Computed values

Task: estimate the SevenNet-0 (machine-learned potential) result for Ca4Sb2Se (space group P-6m2) (remark: doubtful: it relaxed to a cell whose proportions differ from the given one's by over 8%).
Answer: cell volume per atom 35 Å3/atom

Q: What does DFT (r2SCAN) give for AlCu (space group P-6m2)?
A: The cell volume per atom is 13 Å3/atom.
As measured, AlCu (C2/m) has a volume of 14.03 Å³/atom (diffraction).

Q: What does DFT (r2SCAN) give for cubic PbZrO3 (space group Pm-3m)?
A: The cell volume per atom is 14 Å3/atom.
When PbZrO3 (Pbam) is measured, the volume is 14.25 Å³/atom (300 K, diffraction).

Task: estimate the DFT (r2SCAN) result for ZrTiGe2O8 (space group Immm).
Answer: cell volume per atom 11 Å3/atom